{"compound": "MgGe2WO5", "space_group": "P3m1", "system": "at 0.5 GPa", "method": "rVV10", "lattice constant a [Å]": 3.122, "unit cell dimension c [Å]": 15.20, "density ρ [g/cm^3]": 5.611, "mean distance to the closest neighbouring atom [Å]": 2.014, "mean distance between the tungsten site and the 6 closest atoms [Å]": 2.104}
{"compound": "MgZnO2", "space_group": "C2/m", "method": "DFT-PBE", "lattice constant a [Å]": 10.07, "lattice parameter b [Å]": 3.037, "unit cell dimension c [Å]": 5.247, "density ρ [g/cm^3]": 5.115, "mean distance to the closest neighbouring atom [Å]": 2.133, "lattice parameter β (conventional cell) [°]": 100.0}
{"compound": "PbV2O6", "space_group": "C2/m", "method": "rev-vdW-DF2", "lattice constant a [Å]": 15.71, "lattice parameter b [Å]": 3.670, "unit cell dimension c [Å]": 9.468, "density ρ [g/cm^3]": 5.253, "mean distance to the closest neighbouring atom [Å]": 1.806, "lattice parameter β (conventional cell) [°]": 110.2, "observed": "PbV2O6 (Pnma): density = 5.88 g/cm³"}
{"compound": "monoclinic InGa5N6", "space_group": "Cm", "system": "+4.5% biaxial strain parallel to (001)", "method": "DFT-PBEsol", "lattice constant a [Å]": 12.49, "lattice parameter b [Å]": 3.379, "unit cell dimension c [Å]": 7.468, "density ρ [g/cm^3]": 6.001, "mean distance to the closest neighbouring atom [Å]": 1.983, "shortest N nearest-neighbour distance [Å]": 1.962}
{"compound": "rhombohedral GaAlO3", "space_group": "R3", "method": "DFT-PBE", "lattice constant a [Å]": 4.956, "unit cell dimension c [Å]": 14.01, "density ρ [g/cm^3]": 4.839, "mean distance to the closest neighbouring atom [Å]": 1.896}
{"compound": "monoclinic TaNbMo3", "space_group": "Cm", "system": "[010] axis strained uniaxially by +2%", "method": "DFT-PBEsol", "lattice constant a [Å]": 10.01, "lattice parameter b [Å]": 3.240, "unit cell dimension c [Å]": 7.062, "density ρ [g/cm^3]": 11.46, "mean distance to the closest neighbouring atom [Å]": 2.744, "shortest Ta nearest-neighbour distance [Å]": 2.760}
{"compound": "MoAl2", "space_group": "P4/mmm", "method": "DFT-PBE", "lattice constant a [Å]": 4.564, "unit cell dimension c [Å]": 2.760, "density ρ [g/cm^3]": 4.330, "mean distance to the closest neighbouring atom [Å]": 2.667, "shortest Mo nearest-neighbour distance [Å]": 2.667, "maximum first-shell Mo–neighbour separation r_max [Å]": 2.760}
{"compound": "monoclinic AuCu3Sn4", "space_group": "C2/m", "system": "+0.8% biaxial strain parallel to (001)", "method": "DFT-PBEsol", "lattice constant a [Å]": 12.59, "lattice parameter b [Å]": 4.227, "unit cell dimension c [Å]": 7.203, "density ρ [g/cm^3]": 9.169, "mean distance to the closest neighbouring atom [Å]": 2.600, "shortest Cu nearest-neighbour distance [Å]": 2.503}
{"compound": "trigonal SnSSe", "space_group": "P3m1", "system": "+1.2% biaxial strain parallel to (0001)", "method": "r²SCAN+D3(BJ)", "lattice constant a [Å]": 3.788, "unit cell dimension c [Å]": 30.11, "density ρ [g/cm^3]": 5.099, "mean distance to the closest neighbouring atom [Å]": 2.645, "shortest Sn nearest-neighbour distance [Å]": 2.606, "maximum first-shell Sn–neighbour separation r_max [Å]": 2.702}
{"compound": "tetragonal Ti2Ag", "space_group": "I4/mmm", "system": "P = 4.5 GPa", "method": "DFT-PBEsol", "lattice constant a [Å]": 2.850, "unit cell dimension c [Å]": 11.81, "density ρ [g/cm^3]": 7.047, "mean distance to the closest neighbouring atom [Å]": 2.778, "shortest Ti nearest-neighbour distance [Å]": 2.742, "maximum first-shell Ti–neighbour separation r_max [Å]": 2.856, "observed": "Ti2Ag (MoSi2 type (C11b), I4/mmm) at ambient pressure: a = 2.96, c = 11.85 Å (converted to the accepted unit cell)"}
{"compound": "orthorhombic W2MoO9", "space_group": "Cmmm", "system": "-1% biaxial strain parallel to (001)", "method": "DFT-PBE", "lattice constant a [Å]": 7.385, "lattice parameter b [Å]": 12.76, "unit cell dimension c [Å]": 3.834, "density ρ [g/cm^3]": 5.585, "mean distance to the closest neighbouring atom [Å]": 1.905, "shortest Mo nearest-neighbour distance [Å]": 1.896}
{"compound": "tetragonal Mn2Co3Ni3", "space_group": "P-4m2", "method": "DFT-PBE", "lattice constant a [Å]": 3.564, "unit cell dimension c [Å]": 6.983, "density ρ [g/cm^3]": 8.665, "mean distance to the closest neighbouring atom [Å]": 2.484, "shortest Ni nearest-neighbour distance [Å]": 2.492, "maximum first-shell Ni–neighbour separation r_max [Å]": 2.520}
{"compound": "monoclinic Er2CoGe2", "space_group": "C2/m", "method": "DFT-PBE", "lattice constant a [Å]": 10.34, "lattice parameter b [Å]": 4.169, "unit cell dimension c [Å]": 10.11, "lattice parameter β (conventional cell) [°]": 117.4}
{"compound": "Ag2Cu2OS", "space_group": "Cmm2", "system": "-1% uniaxial strain along [100]", "method": "DFT-PBE", "lattice constant a [Å]": 6.237, "lattice parameter b [Å]": 7.717, "unit cell dimension c [Å]": 4.761, "density ρ [g/cm^3]": 5.665, "mean distance to the closest neighbouring atom [Å]": 1.990, "shortest S nearest-neighbour distance [Å]": 2.119}
{"compound": "PbZrO2Se", "space_group": "P4/mmm", "system": "at 12 GPa", "method": "DFT-PBEsol", "lattice constant a [Å]": 4.050, "unit cell dimension c [Å]": 5.162, "density ρ [g/cm^3]": 8.030, "mean distance to the closest neighbouring atom [Å]": 2.304, "shortest Pb nearest-neighbour distance [Å]": 2.864, "maximum first-shell Pb–neighbour separation r_max [Å]": 2.864}
{"compound": "CaB2CrO6", "space_group": "R-3", "method": "PBE+U", "lattice constant a [Å]": 4.791, "unit cell dimension c [Å]": 15.80}
{"compound": "trigonal Pt3S4Se2", "space_group": "P-3m1", "system": "+1.5% biaxial strain parallel to (0001)", "method": "rVV10", "lattice constant a [Å]": 3.741, "unit cell dimension c [Å]": 14.96, "density ρ [g/cm^3]": 7.979, "mean distance to the closest neighbouring atom [Å]": 2.486, "shortest S nearest-neighbour distance [Å]": 2.463, "maximum first-shell S–neighbour separation r_max [Å]": 2.475}
{"compound": "hexagonal NaLiTe2", "space_group": "P6_3/mmc", "system": "P = 1.5 GPa", "method": "DFT-PBEsol", "lattice constant a [Å]": 4.638, "unit cell dimension c [Å]": 11.49, "density ρ [g/cm^3]": 4.425, "mean distance to the closest neighbouring atom [Å]": 2.911, "mean distance between the sodium site and the 6 closest atoms [Å]": 3.060}
{"compound": "RuO4", "space_group": "P-43n", "system": "+2.4% biaxial strain in the (111) plane", "method": "r²SCAN+D3(BJ)", "lattice constant a [Å]": 8.440, "density ρ [g/cm^3]": 3.651, "mean distance to the closest neighbouring atom [Å]": 1.689, "shortest Ru nearest-neighbour distance [Å]": 1.688, "maximum first-shell Ru–neighbour separation r_max [Å]": 1.689, "(111) out-of-plane strain [%]": -1.293, "observed": "unstrained RuO4 (phase not stated): density = 3.28 g/cm³"}
{"compound": "cubic Li3TlTe3", "space_group": "Pm-3m", "system": "-0.5% biaxial strain parallel to (111)", "method": "DFT-PBE", "lattice constant a [Å]": 6.019, "density ρ [g/cm^3]": 4.631, "mean distance to the closest neighbouring atom [Å]": 3.009, "shortest Tl nearest-neighbour distance [Å]": 3.009, "maximum first-shell Tl–neighbour separation r_max [Å]": 3.009, "(111) out-of-plane strain [%]": 0.669}
{"compound": "Sc2PBr2Cl", "space_group": "Pmmm", "system": "+2% biaxial strain in the (010) plane", "method": "DFT-PBE", "lattice constant a [Å]": 5.284, "lattice parameter b [Å]": 5.336, "unit cell dimension c [Å]": 5.483, "density ρ [g/cm^3]": 3.396, "mean distance to the closest neighbouring atom [Å]": 2.651, "shortest Cl nearest-neighbour distance [Å]": 2.642}
{"compound": "orthorhombic SrY2CoO5", "space_group": "Immm", "system": "+1.2% biaxial strain parallel to (001)", "method": "DFT-PBEsol", "lattice constant a [Å]": 3.667, "lattice parameter b [Å]": 5.695, "unit cell dimension c [Å]": 11.21, "density ρ [g/cm^3]": 5.736, "mean distance to the closest neighbouring atom [Å]": 2.176, "shortest O nearest-neighbour distance [Å]": 1.834}
{"compound": "tetragonal Sn2Si3Ge5", "space_group": "I-4m2", "method": "DFT-PBEsol", "lattice constant a [Å]": 4.067, "unit cell dimension c [Å]": 28.93, "density ρ [g/cm^3]": 4.752, "mean distance to the closest neighbouring atom [Å]": 2.463}
{"compound": "orthorhombic InGa", "space_group": "Aem2", "system": "[001] axis strained uniaxially by +2.4%", "method": "DFT (r2SCAN)", "lattice constant a [Å]": 9.623, "lattice parameter b [Å]": 4.903, "unit cell dimension c [Å]": 8.236, "density ρ [g/cm^3]": 6.309, "mean distance to the closest neighbouring atom [Å]": 2.704, "shortest In nearest-neighbour distance [Å]": 2.826}
{"compound": "tetragonal Ti5Te4", "space_group": "I4/m", "system": "P = 2 GPa", "method": "DFT-PBE", "lattice constant a [Å]": 10.12, "unit cell dimension c [Å]": 3.684, "density ρ [g/cm^3]": 6.594, "mean distance to the closest neighbouring atom [Å]": 2.781, "shortest Ti nearest-neighbour distance [Å]": 2.765, "maximum first-shell Ti–neighbour separation r_max [Å]": 2.930, "observed": "Ti5Te4 (I4/m) at ambient pressure: a = 10.164, c = 3.772 Å (diffraction)"}
{"compound": "ZrTa2C3", "space_group": "P-3m1", "system": "+1.2% biaxial strain in the (0001) plane", "method": "DFT (r2SCAN)", "lattice constant a [Å]": 3.251, "unit cell dimension c [Å]": 15.62, "density ρ [g/cm^3]": 11.36, "mean distance to the closest neighbouring atom [Å]": 2.272, "shortest Zr nearest-neighbour distance [Å]": 2.323, "maximum first-shell Zr–neighbour separation r_max [Å]": 2.346}
{"compound": "LuSbPNF2", "space_group": "Pm", "system": "+0.8% biaxial strain in the (010) plane", "method": "DFT-PBE", "lattice constant a [Å]": 7.138, "lattice parameter b [Å]": 3.754, "unit cell dimension c [Å]": 8.377, "density ρ [g/cm^3]": 5.671, "mean distance to the closest neighbouring atom [Å]": 2.157, "shortest Lu nearest-neighbour distance [Å]": 2.016}
{"compound": "orthorhombic TmNi2BSi", "space_group": "Cmcm", "method": "DFT-PBE", "lattice constant a [Å]": 3.815, "lattice parameter b [Å]": 10.65, "unit cell dimension c [Å]": 6.643}
{"compound": "Ge", "space_group": "Ia-3", "method": "DFT-PBE", "lattice constant a [Å]": 7.062, "density ρ [g/cm^3]": 5.479, "mean distance to the closest neighbouring atom [Å]": 2.476, "observed": "a = 6.932 Å (BC8, 298 K, metastable, recovered from high pressure, powder X-ray diffraction), density = 5846 kg/m³, or 5.846 g/cm³ (δ, cubic, metastable, decompressed from high pressure)"}
{"compound": "HfSTe", "system": "2D sheet", "method": "DFT-PBE", "lattice constant a [Å]": 3.716, "mean distance to the closest neighbouring atom [Å]": 2.680, "z_max − z_min of the atomic positions [Å]": 3.381, "shortest Hf nearest-neighbour distance [Å]": 2.555, "maximum first-shell Hf–neighbour separation r_max [Å]": 2.555}
{"compound": "Ga6P2AsSb3", "space_group": "Pm", "system": "-0.8% biaxial strain in the (001) plane", "method": "DFT-PBEsol", "lattice constant a [Å]": 7.066, "lattice parameter b [Å]": 4.080, "unit cell dimension c [Å]": 10.11, "density ρ [g/cm^3]": 5.243, "mean distance to the closest neighbouring atom [Å]": 2.456, "shortest P nearest-neighbour distance [Å]": 2.373}
{"compound": "trigonal Na6S5O", "space_group": "P3", "method": "DFT-PBEsol", "lattice constant a [Å]": 7.477, "unit cell dimension c [Å]": 5.312, "density ρ [g/cm^3]": 2.029, "mean distance to the closest neighbouring atom [Å]": 2.259}